AgPAsN [C2]; r2SCAN; volume per atom: 16.7 Å3/atom
Pd3Zn2In [#123]; r2SCAN; volume per atom: 15.2 Å3/atom
NaLi3H4Se4 [#3]; r2SCAN; volume per atom: 19.8 Å3/atom
CrNi2Sn [Pm-3m]; MACE-MPA-0 (machine-learned potential) (remark: not the ground state); volume per atom: 14.1 Å3/atom
Ba2CuInO3S [#129]; MACE-MPA-0 (machine-learned potential); volume per atom: 18.5 Å3/atom
Mg3CrO6 [#146]; PBEsol; volume per atom: 9.9 Å3/atom
C10H8BCl2N2 [#2], under an applied pressure of 2 GPa; HSE06+D3; volume per atom: 9.9 Å3/atom; vs measured: C10H8BCl2N2 (P-1) at ambient pressure: volume = 11.18 Å³/atom (100 K, diffraction)
CSe2 [Pbcn]; HSE06+D3; volume per atom: 34.0 Å3/atom
Ru3GaGe2 [#187]; PET-OMAD-S (machine-learned potential); volume per atom: 16.3 Å3/atom
CuGaSi2O6 [#146], biaxially strained by +2% in the (0001) plane; BLYP; volume per atom: 10.0 Å3/atom
InAl5As3P3 [P3m1], at 1.5 GPa; r2SCAN50; volume per atom: 21.5 Å3/atom
ScRu2BP [#63]; MACE-MPA-0 (machine-learned potential); volume per atom: 14.4 Å3/atom
CaCoNi2Ga4 [#166], biaxially strained by -0.75% in the (10-10) plane; r2SCAN; volume per atom: 15.5 Å3/atom
Be3Zn3S4Te2 [#156], biaxially strained by -1.5% in the (0001) plane; HSE06; volume per atom: 19.3 Å3/atom
Hg4Sn4S2Te5Se [P2/m]; PET-OMat-S (machine-learned potential); volume per atom: 28.2 Å3/atom
ScGe2SbTe5 [#156], biaxially strained by +1% in the (0001) plane; r2SCAN+rVV10; volume per atom: 29.4 Å3/atom
VGe2 [#139]; PBEsol; volume per atom: 14.3 Å3/atom
MnGeO3 [#155]; HSE06 (remark: not the ground state); volume per atom: 10.3 Å3/atom; vs measured: MnGeO3 (Pbca): volume = 12.20 Å³/atom (diffraction)
C14H24N2NiO15P4 [#15], biaxially strained by -1% in the (001) plane; r2SCAN+rVV10; volume per atom: 9.1 Å3/atom; vs measured: unstrained C14H24N2NiO15P4 (C2/c): volume = 9.56 Å³/atom (293 K, diffraction)
TaNb2W4Mo [R-3m]; MACE-MPA-0 (machine-learned potential); volume per atom: 16.8 Å3/atom
CaLaGdCu6 [#191]; r2SCAN; volume per atom: 19.5 Å3/atom
CaCdAl4Ge2 [R-3m]; PBEsol; volume per atom: 20.9 Å3/atom
NbMoNi2Co4 [#65]; SevenNet-0 (machine-learned potential); volume per atom: 12.0 Å3/atom
NaAg3HfTe4 [#215]; PBEsol; volume per atom: 31.1 Å3/atom
PbTe [#221], under an applied pressure of 1.5 GPa; GFN1-xTB (tight binding); volume per atom: 25.2 Å3/atom; vs measured: PbTe (Fm-3m) at ambient pressure: volume = 33.73 Å³/atom (diffraction)
BaPd3Ge [#74]; PBEsol; volume per atom: 21.2 Å3/atom
CaCdGa3 [#119]; PBEsol; volume per atom: 20.5 Å3/atom
C6H6S6 [#14]; HSE06+D3; volume per atom: 14.0 Å3/atom; vs measured: volume = 14.51 Å³/atom (293 K, diffraction)
LiNbO3-type ZnGeO3, under an applied pressure of 1.5 GPa; LDA; volume per atom: 9.4 Å3/atom
Ag4S3 [I41/amd]; PBEsol; volume per atom: 23.5 Å3/atom
CsSbN2 [Fd-3m], at 1 GPa; HSE06; volume per atom: 21.6 Å3/atom
InAl2C [#166]; r2SCAN; volume per atom: 16.0 Å3/atom